DFT results

| Crystal | Symmetry | System | Theory | Remark | Result | observed |
|---|---|---|---|---|---|---|
| tetragonal Pb7SnS8 | P4/mmm | - | HSE | - | calculated largest energy gap near the Fermi level 0.311 eV; calculated ε(lowest unoccupied) − ε(highest occupied) 0.311 eV | - |
| tetragonal VFe2Pt9 | P4/mmm | - | GGA-PBEsol | - | DOS near EF (about ±0.4 eV) 1.101 states/eV per atom; spin polarisation in the vicinity of the Fermi level -20.43 %; largest local magnetic moment (spin contribution) 3.350 μ_B | - |
| tetragonal SrTiO3 | I4/mcm | W substituting for Ti, 1 in 8 | HSE | doubtful: it includes the strain energy of another functional's geometry | substitution energy E_sub 4.81 eV | - |
| monoclinic La2Zn2SiGe | C2/m | - | r²SCAN | - | polycrystalline transverse sound velocity 3.126 km s⁻¹; Debye temperature from elastic constants 362.0 K | - |
| monoclinic LiFeSn2O6 | C2/c | (0 0 1) surface, 5.5 Å thin film | GGA-PBEsol | not the ground state; doubtful: the result may have an error that comes from the set-up or the analysis | largest local magnetic moment (spin contribution) 3.668 μ_B | - |
| rhombohedral BeCd3S2Te2 | R3m | - | optPBE-vdW | - | calculated ε(lowest unoccupied) − ε(highest occupied) 0.135 eV | - |
| tetragonal CaSnSe2 | P4/mmm | - | r²SCAN | - | modulus of rigidity (Hill average) 30.41 GPa; Young's modulus E in the Hill approximation 76.55 GPa; elastic stiffness c11 95.46 GPa; elastic stiffness c12 46.59 GPa; elastic stiffness c13 16.83 GPa; elastic stiffness c33 124.2 GPa | - |
| ramsdellite TiO2 | - | - | r2SCAN+D3(BJ) | - | calculated largest energy gap near the Fermi level 2.990 eV; calculated ε(lowest unoccupied) − ε(highest occupied) 2.990 eV | TiO2 (phase not stated): band gap = 3.0 eV (298 K) |
| orthorhombic Ag2Te3 | Immm | (0 0 1) surface, 5.0 Å thin film | MS-B86bl | - | work function φ 5.17 eV | - |
| Na2ThAs2 | P-3m1 | (10-11) surface, 13.7 Å film | GGA-PBEsol | - | electron affinity χ 4.30 eV | - |
| tetragonal SmCo2B2 | I4/mmm | - | HSE12 | - | calculated Eg 0.00 eV | - |
| trigonal Pt5SSe9 | P3m1 | V_Se⁰ center (site 7 of 9), 45-atom simulation cell | optB88-vdW | - | DOS near EF (about ±0.4 eV) 0.264 states/eV per atom | - |
| rhombohedral Fe2Co3 | R-3m | (0001) surface, 12.1 Å thin film | r²SCAN | - | magnetic moment 2.30 Bohr magnetons per atom | - |
| orthorhombic Mg2HgZn2Te5 | Imm2 | - | HISS | - | calculated Eg 2.09 eV | - |
| MgCdSSe | Cm | - | DD-r2SCANH | - | calculated largest energy gap near the Fermi level 3.344 eV; calculated ε(lowest unoccupied) − ε(highest occupied) 3.344 eV | - |
| monoclinic ScGaAl2N4 | Pm | - | r²SCAN | - | lattice parameter a 5.106 angstrom; b 3.221 angstrom; unit-cell parameter c 5.630 angstrom; ρ 4.029 g/cm³; mean nearest-neighbour distance 1.913 angstrom; β (conventional cell) 90.48 ° | - |
| monoclinic Zr4AsSe3S2 | C2/m | - | HSE | - | calculated Eg 0.00 eV | - |
| tetragonal BaSrAg2Te2F2 | P4mm | - | HSE | - | calculated largest energy gap near the Fermi level 2.290 eV; calculated ε(lowest unoccupied) − ε(highest occupied) 2.290 eV | - |
| tetragonal Ti2In5 | P4/mbm | - | HSE | - | calculated Eg 0.00 eV | band gap = 0 eV (metallic, no gap) |
| rhombohedral LiCuRuBr6 | R3 | - | B3LYP | - | largest local magnetic moment (spin contribution) 0.964 μ_B | - |
| triclinic Ga4AlP2As3 | P1 | V_Ga⁰ center (site 3 of 4), 30-atom cell, chemical potentials of the pure elements | PBEsol+D3(BJ) | doubtful: it includes the strain energy of another functional's geometry | formation enthalpy 3.99 eV | - |
| rhombohedral MgMn2F6 | R-3 | (10-11) surface, 9.2 Å thin film | GGA-PBEsol | - | surface energy per unit area 0.34 J m⁻² | - |
| monoclinic MnFe3Co | Cm | - | GGA-PBEsol | doubtful | magnetic moment 0.02 Bohr magnetons per atom | - |
| Li2TeI6 | - | Se substituting for Te in a sheet, 1 in 7 | HISS | - | E_vac − E_VBM 7.10 eV | - |
| trigonal Sc3HfAl8 | P3m1 | - | r²SCAN | - | DOS near EF (about ±0.4 eV) 0.479 states/eV per atom | - |
| Cr3Ir | Pm-3n | - | DFT-LDA | - | DOS near EF (about ±0.4 eV) 1.381 states/eV per atom | - |
| trigonal Ti3TaNb2Ru6 | P-3m1 | (10-10) surface, 3.8 Å thin film | r²SCAN | - | work function φ 4.00 eV | - |
| orthorhombic SnSiO4 | Cmmm | Ge_Si center, 1 out of 4 | SG4 | - | calculated largest energy gap near the Fermi level 1.747 eV; calculated ε(lowest unoccupied) − ε(highest occupied) 1.747 eV | - |
| Sr2LaInTe4 | P2/m | Se substituting for Te (next to 2 In, 1 La and 3 Sr), 1 in 16 | HISS | - | calculated largest energy gap near the Fermi level 0.603 eV; calculated ε(lowest unoccupied) − ε(highest occupied) 0.603 eV | - |
| ilmenite NiTiO3 | R-3 | Sc_Ni center, with 25% scandium | GGA-PBEsol | not the ground state | calculated largest energy gap near the Fermi level 0.723 eV; calculated ε(lowest unoccupied) − ε(highest occupied) 0.000 eV | - |
| tetragonal NpOs2Si2 | I4/mmm | (1 0 0) surface, 6.2 Å thin film | HSE | - | work function φ 4.40 eV | - |
| Y3CuGeS7 | P63 | As substituting for S (site 3 of 3), 1 in 14 | MS1 | - | net magnetic moment of the simulation cell (spin only) 1 μ_B; largest local magnetic moment (spin contribution) 0.234 μ_B | - |